Simulation summary

B2 RuGa in Pm-3m by revTPSS → formation energy -0.38 eV/atom [measured: formation enthalpy -70.8 kJ/mol (powder, high-temperature direct synthesis calorimetry)]
Sr2Nb2O7 in Cmc21 by B3LYP → calculated Eg^dir 4.76 eV [measured: band gap 3.9 eV (layered perovskite)]
B2 TlBr by vdW-DF3-opt2 → orientation-averaged shear modulus G 11.2 GPa, isotropic Young's modulus 29.4 GPa, Poisson's ratio of a randomly oriented polycrystal 0.310, C11 42.6 GPa, C12 17.3 GPa, C13 17.3 GPa [measured: shear modulus 8.96 GPa (CsCl type, single crystal, 298 K, Hill average of single-crystal constants, ultrasonic pulse), Young's modulus 24 GPa, Poisson's ratio 0.323 (CsCl type, single crystal, 298 K, Hill average of single-crystal constants, ultrasonic pulse), C11 37.8 GPa (cubic, single crystal, 293 K), C12 14.8 GPa (single crystal, 293 K, ultrasonic)]
NaSi3BO8 in P-1 by r²SCAN0 → orientation-averaged shear modulus G 52.7 GPa, isotropic Young's modulus 129 GPa, Poisson's ratio of a randomly oriented polycrystal 0.226, C11 240 GPa, C12 13.4 GPa, C13 52.4 GPa
perovskite KZnF3 in Pm-3m by rev-vdW-DF2 → orientation-averaged shear modulus G 36.4 GPa, isotropic Young's modulus 94.3 GPa, Poisson's ratio of a randomly oriented polycrystal 0.296, C11 131 GPa, C12 49.6 GPa, C13 49.6 GPa [measured: shear modulus 39.2 GPa (Voigt average of measured elastic constants), Poisson's ratio 0.289 (cubic perovskite, 295 K, Hill average of measured single-crystal elastic constants, ultrasonic pulse), C11 134.5 GPa, C12 52.7 GPa]
tetragonal MnGeP2 in I-42d, tetragonal by revTPSS → formation energy -0.04 eV/atom
A15 GaV3 by r²SCAN+rVV10 → volume per atom 13.8 Å^3/atom
chalcopyrite AlAgTe2, at the r2SCAN+rVV10 geometry by r²SCAN+rVV10 with independent particles and HSE06's gap, where absorption reaches 1 per μm → calculated optical (excitonic) gap 2.30 eV [measured: band gap 2.27 eV (chalcopyrite, 300 K)]
tetragonal ZrGeO4 in I4_1/a, tetragonal by r²SCAN+D3 → bulk elastic modulus 232 GPa [measured: bulk modulus 238 GPa (high-pressure angle-dispersive powder X-ray diffraction)]
cubic GdB6 in Pm-3m, cubic by r²SCAN0 → volume per atom 9.8 Å^3/atom [measured: volume 9.93 Å³/atom (diffraction)]
cubic Bi12SiO20 in I23, cubic by PBE+D3 → orientation-averaged shear modulus G 33.4 GPa, isotropic Young's modulus 84.9 GPa, Poisson's ratio of a randomly oriented polycrystal 0.270, C11 126 GPa, C12 29.4 GPa, C13 29.4 GPa [measured: shear modulus 33 GPa, Young's modulus 84 GPa, Poisson's ratio 0.28, C11 129 GPa (sillenite), C12 29.7 GPa (cubic, single crystal, 298 K)]
tetragonal ZrO2 by RPBE → calculated VBM–CBM gap 4.06 eV [measured: band gap 5.8 eV (tetragonal)]
Ti2InC in P63/mmc by AM05 (remark: the same as without the splitting, since it is a metal in AM05) → highest vibrational frequency at Γ including longitudinal-transverse optical splitting 653 1/cm
rhombohedral AlLaO3 in R-3c, rhombohedral by DFT-LDA → formation energy -3.71 eV/atom [measured: formation enthalpy -1801.6 kJ/mol (perovskite, 298 K)]
orthorhombic Au3Hf in Pmmn, orthorhombic by SCAN → formation energy -0.62 eV/atom
fcc Ir in Fm-3m by r²SCAN+D3 → volume per atom 14.1 Å^3/atom [measured: volume 14.15 Å³/atom (diffraction)]